Computed values

r²SCAN+rVV10 run on triclinic C14H18Br2At2N2 (P-1) finished: computed Eg^dir = 2.589 eV
GW (G₀W₀@r²SCAN) run on monoclinic MoSr3O6 (C2/m) finished: computed Eg^dir = 4.141 eV
GW (G₀W₀@r²SCAN) run on hexagonal PtSrO3 (P6_322) finished: computed Eg^dir = 4.387 eV
DFT-HSE06 run on hexagonal Ga4SbN3 (P6_3mc) finished: computed Eg^dir = 0.233 eV
WC run on orthorhombic MgCdS2 (Cmc2_1) finished: computed Eg^dir = 1.135 eV
DFT-HSE06 run on orthorhombic Zn5Mg2O7 (Imm2) finished: computed Eg^dir = 2.986 eV
mBEEF run on orthorhombic CaAsP (Pna2_1) finished: computed Eg^dir = 1.649 eV
r²SCANh run on triclinic N (nitrogen) (P-1), +0.75% strain applied along the [010] axis finished: computed Eg^dir = 8.701 eV; vs measured: N2 (Pa-3): optical gap 8.5 eV (film, 6 K, VUV absorption)
DFT (LDA) run on trigonal RhBaO6I (P312), P = 10 GPa finished: computed Eg^dir = 2.063 eV
r²SCAN+D3(BJ) run on Cu2CdGeTe4 (I-42m), +2.4% biaxial strain in the (001) plane (remark: doubtful: the gap is so narrow that the bands may be crossed or inverted) finished: computed Eg^dir = 0.040 eV
DFT-HSE06 run on LiLuO2 (I41/amd) finished: computed Eg^dir = 5.927 eV
DFT (LDA) run on Ga3Al5PAs7 (Pm) finished: computed Eg^dir = 0.988 eV
r²SCAN+rVV10 run on α-krypton difluoride, P = 2 GPa finished: computed Eg^dir = 3.408 eV
AM05 run on monoclinic TiZn2Ag4GeS8 (C2), with the lattice vectors of Ag4Zn2TiGeSe8 finished: computed Eg^dir = 1.337 eV
DFT-PBEsol run on orthorhombic KRbC2O2 (Cmcm), +1.5% strain applied along the [010] axis finished: computed Eg^dir = 2.232 eV
HSE06@PBE run on monoclinic GeSnO4 (C2), P = 7.5 GPa finished: computed Eg^dir = 3.210 eV